DFT results

| crystal | symmetry | case | method | remark | result | measured |
|---|---|---|---|---|---|---|
| (112̄0) NiTeSe surface | P3m1, #156 | thickness t = 9.3 Å | DFT (PBEsol) | - | density of states within about 0.2 eV of the Fermi energy 0.514 states/eV per atom | - |
| (112̄0) ZnSiAsBi surface | R3m, #160 | thickness t = 4.2 Å | DFT (PBEsol) | - | calculated lowest direct bandgap 0.730 eV | - |
| (010) HfPtSi₂ surface | Pmc2₁, #26 | thickness t = 20.4 Å | r2SCAN meta-GGA | - | density of states within about 0.2 eV of the Fermi energy 0.495 states/eV per atom | - |
| WGeSi | I4mm | (110) surface, 6.9 Å film | DFT (PBEsol) | - | mean nearest-neighbour distance 2.541 angstrom; film thickness measured between the outermost atomic centers 5.014 angstrom; shortest interatomic distance 2.485 angstrom | - |
| Ge₂SSe | Pmc2₁, #26 | 2D sheet, 2-layer slab | rVV10 | - | calculated lowest direct bandgap 1.304 eV | bulk Ge2SSe (alloy, Pnma): smallest direct gap 1.38 eV (polarised absorption and photoreflectance) |
| (110) rutile MgF₂ surface | - | thickness t = 16.4 Å | PBE0 | - | ionization energy 10.85 eV | - |
| (100) tetragonal HfO₂ surface | - | thickness t = 5.3 Å | DFT (PBE) | - | calculated lowest direct bandgap 2.583 eV | bulk HfO2 (phase not stated): smallest direct gap 5.9 eV |
| Zr₂GeSiO₈ | I4̄, #82 | neutral O vacancy (V_O) (next to 1 Ge), 24-atom cell, chemical potentials of the pure elements | RPBE | doubtful: it includes the strain energy of another functional's geometry | E_f 2.94 eV | - |
| Cd4SeTe3 | P3m1 | - | HSE06 hybrid DFT | - | calculated largest eigenvalue gap in the neighborhood of the Fermi level 1.113 eV; calculated electronic gap between occupied and empty levels 1.113 eV | - |
| LaScBr₄Cl₂ | Pm, #6 | - | DFT (PBEsol) | doubtful | hole eff. mass (directional harmonic avg.) 1.647 m_e | - |
| IrCu | R3̄m, #166 | - | BLYP | - | calculated band gap Eg 0.00 eV | - |
| HfTiGe2 | P21/m | (010) surface, 11.4 Å film | LDA (VWN) | doubtful: it includes the strain energy of another functional's geometry | γ_surf 1.87 J m-2 | - |